Calculated properties

crystal; space group; system; method; remark; highest Γ-point phonon frequency [cm-1]; experiment
Sc2PbSnO6; R3; +1% biaxial strain in the (0001) plane; r²SCAN; without LO-TO splitting; 652; -
KGaSiS4; I-4, #82; -; HSE; without LO-TO splitting; 514; -
VTa4HfC6; P-3m1; -; GGA-PBEsol; without LO-TO splitting; 705; -
KCuTe; P-6m2, #187; -; r²SCAN; without LO-TO splitting; 181; -
PtNO2F6; Cmmm, #65; at a pressure of 4.5 GPa; r²SCAN+D3(BJ); without LO-TO splitting; 2456; -
MoP; Cmcm, #63; -; r²SCAN; without LO-TO splitting; 433; MoP (P-6m2): highest zone-centre phonon 409 cm⁻¹ (single crystal, Raman at room temperature)
K2TlCl3; Immm, #71; -; HSE; without LO-TO splitting; 134; -
MgCd2ZnSe4; R3m, #160; -; GGA-PBEsol; without LO-TO splitting; 299; -
BaPbSO6; P312, #149; -; GGA-PBEsol; without LO-TO splitting; 695; -
Fe5Sn; P-3m1, #164; -; PET-OMat-S (machine-learned potential); without LO-TO splitting; 283; -
Y2C3N6; C2/m, #12; biaxial ε∥ = -4.5%, (001) plane; r²SCAN; without LO-TO splitting; 2139; -
TiTaNi2Al4; Pmm2, #25; -; GGA-PBEsol; without LO-TO splitting; 375; -